Calculated properties

GW (G0W0 from PBEsol) run on anatase TiO2, -2.25% uniaxial strain along [001] finished: calculated smallest direct gap = 3.928 eV; vs expt.: unstrained TiO2 (anatase, I41/amd): smallest direct gap = 3.98 eV (experiment quoted from earlier work)
GLLB-SC run on Hf2TiS6, nanosheet, +1% biaxial strain in its plane finished: calculated smallest direct gap = 1.466 eV
DFT (PBEsol) run on cubic perovskite PbZrO3, at 12 GPa finished: calculated smallest direct gap = 2.325 eV
DFT (PBEsol) run on InGaN2 in R-3m, rhombohedral finished: calculated smallest direct gap = 0.629 eV; vs expt.: In0.5Ga0.5N (alloy, wurtzite, P63mc): band gap = 1.75 eV (film, 295 K, optical absorption)